Calculated properties

Compound; Symmetry; System; Functional; Remark; Result; experiment
Nb5Ni; Cmmm; at 20 GPa; PET-MAD-S 1.6 (machine-learned potential); -; volume 15.0 Å³ per atom; Nb5Ni (Fd-3m) at ambient pressure: volume = 16.44 Å³/atom (diffraction)
tetragonal Al3In3Mn2Ru4; I4/mmm; -; LDA; -; net magnetic moment 0.53 μB per atom; -
Ti5Cu; P4/mmm; -; PBEsol; without LO-TO splitting; highest zone-center phonon frequency 261 cm⁻¹; -
4H-SiC; P63mc; -; HSE06; -; calculated band gap 3.17 eV; band gap = 3.26 eV (4H, indirect)
orthorhombic Mg3Si4Y2Zn; Fmmm; -; PBEsol; doubtful: the cell and its end members may not have kept one structure; energy of mixing from Mg2YSi2 and Zn2YSi2 in the P4/mmm structure 2.979 meV/atom; -
CdYAuGa; F-43m; -; WC; -; calculated band gap 0.00 eV; -
rhombohedral N2TiZr; R-3m; -; HSE06; -; "density of states within about 0.2 eV of the Fermi level 0.331 states/eV per atom; mean Fermi velocity 8.037 10⁵ m/s"; -
tetragonal AlN4Sc3; I4/mmm; -0.5% (001) biaxial strain; vdW-DF-cx; -; "energy relative to the unstrained cell 0.845 meV/atom; mean in-plane stress, positive in tension -2.309 GPa"; -